DFT results

With LDA, we obtain for tetragonal ordered In0.5Ga0.5N [P-4m2] (uniaxially strained by +3% along [001]) an elastic strain energy of 4.796 meV per atom and a uniaxial stress σ (positive in tension) of 4.095 GPa. Calculations on tetragonal GeIn2S2Te2 [I-4m2] with MACE-MPA-0 (machine-learned potential) yield a formation energy from the elements of -0.2 eV/atom. Calculations on monoclinic SnSSe [Cm] (-0.8% (001) biaxial strain) with PBE+D3(BJ) (remark: doubtful) yield an orientationally averaged effective hole mass (harmonic average) of 0.652 m0. Calculations on rhombohedral ordered LiTa0.5Nb0.5O3 [R3] (+1.5% (10-10) biaxial strain) with RPBE yield an elastic strain energy of 2.239 meV per atom and a ⟨σ_∥⟩ (tension positive) of 1.901 GPa. Calculations on MoReS4 [P-6m2] with rev-vdW-DF2 yield a cell volume per atom of 18 Å³/atom. With LDA, we obtain for monoclinic BaPb7Zn4S12 [Pm] a m_e* of 0.28 m0. Calculations on orthorhombic NaZnHCl2 [Pmmm] (under 15 GPa pressure) with PBEsol yield a m_e* of 0.69 m0. Calculations on orthorhombic Cs2S3 (dicesium trisulfide) [Cmc21] with PBE+D3 yield an orientationally averaged effective hole mass (harmonic average) of 3.547 m0. With PBEsol, we obtain for HfZrO4 [Pc] (+1% biaxial strain in the (001) plane) an orientationally averaged effective hole mass (harmonic average) of 1.691 m0, an elastic strain energy of 2.733 meV per atom and a ⟨σ_∥⟩ (tension positive) of 4.296 GPa. Calculations on cubic Hf4CN3 [Pm-3m] with PET-MAD-S 1.6 (machine-learned potential) yield a formation energy from the elements of -1.8 eV/atom. With PBE+D3(BJ), we obtain for a free-standing 2D crystal of BiSb3Se2Te4 (ε_biax = -0.5% in plane) an IP of 5.0 eV. Calculations on rock-salt potassium chloride [Fm-3m] (under 8 GPa pressure) with r2SCAN yield a unit-cell parameter a of 5.821 angstrom, a density of 2.510 g/cm³, a mean nearest-neighbour distance of 2.911 angstrom, a minimum first-shell coordination distance d_min of Cl of 2.911 angstrom, a longest Cl bond length in the first coordination shell of 2.911 angstrom and a (V − V_0)/V_0 of -20.68 %. As measured, KCl (Fm-3m) at ambient pressure has a density of 1.99 g/cm³ (300 K). As measured, KCl (rock salt, Fm-3m) at ambient pressure has a = 6.291 Å. With HSE03, we obtain for hexagonal La7Rh3 [P63mc] (with the lattice vectors of La7Ni3) a calculated bandgap energy of 0.0 eV. As measured, unstrained La7Rh3 (D10_2, P63mc) has a band gap of 0 eV (a metal, no gap). Calculations on orthorhombic ordered Hf0.25Zr0.25Ti0.5O2 [Pmm2] with PBEsol yield a cell volume per atom of 10 Å³/atom. Calculations on tetragonal NaAlPb [P4/nmm] with SevenNet-l3i5 (machine-learned potential) yield a lowest optical phonon frequency at Γ (imaginary shown as negative) of -43.33 1/cm. With PBE, we obtain for CdS [P63mc] a cell volume per atom of 26 Å³/atom. As measured, CdS (F-43m) has a volume of 24.81 Å³/atom (diffraction). With LDA, we obtain for CuPt-ordered Ga0.5Al0.5As (uniaxially strained by -2.25% along [0001]) (remark: without LO-TO splitting) a highest optical phonon frequency at Γ of 375 1/cm. With r2SCAN, we obtain for rhombohedral K2Co3ZrF12 [R-3m] a net magnetic moment μ of 0.2 μB per atom. Calculations on monoclinic Y2ZrO5 [C2/c] (+0.75% (001) biaxial strain) with PBEsol yield an elastic strain energy of 1.214 meV per atom and a ⟨σ_∥⟩ (tension positive) of 1.943 GPa. Calculations on Pb2CeWS6 [P4/mmm] with SevenNet-0 (machine-learned potential) (remark: without LO-TO splitting) yield a highest optical phonon frequency at Γ of 402 1/cm. Calculations on rhombohedral MgBi2TiO6 [R-3] with revPBE yield a lowest optical phonon frequency at Γ (imaginary shown as negative) of -48.85 1/cm. With PBE, we obtain for SnGe3O8 [Pmmm] (+3% biaxial strain in the (001) plane, other dimensions held) a mean nearest-neighbour distance of 1.974 angstrom, a minimum first-shell coordination distance d_min of Ge of 1.942 angstrom and a longest Ge bond length in the first coordination shell of 2.064 angstrom. Calculations on spinel CuAl5S8 with PBE (remark: without LO-TO splitting) yield a highest optical phonon frequency at Γ of 445 1/cm. With PET-MAD-S 1.6 (machine-learned potential), we obtain for B2 CoGa [Pm-3m] (uniaxially strained by +0.8% along [111]) an elastic strain energy of 0.582 meV per atom and a uniaxial stress σ (positive in tension) of 2.015 GPa.